DFT results

Formula; Symmetry; Theory; Result; lab value
lanthanum yttrium iridium phosphide LaYIr4P4; P4mm, No. 99; r²SCAN; "shear modulus 83 GPa; Young modulus 217 GPa"; -
Al4V2O11; P321; r2SCAN+rVV10; average volume per atom 11 Å^3/atom; -
PrAg4Ge; R3m; r²SCAN; average volume per atom 20 Å^3/atom; -
aragonite-type barium carbonate; -; PBE; average volume per atom 16 Å^3/atom; volume 15.23 Å³/atom (298 K, diffraction)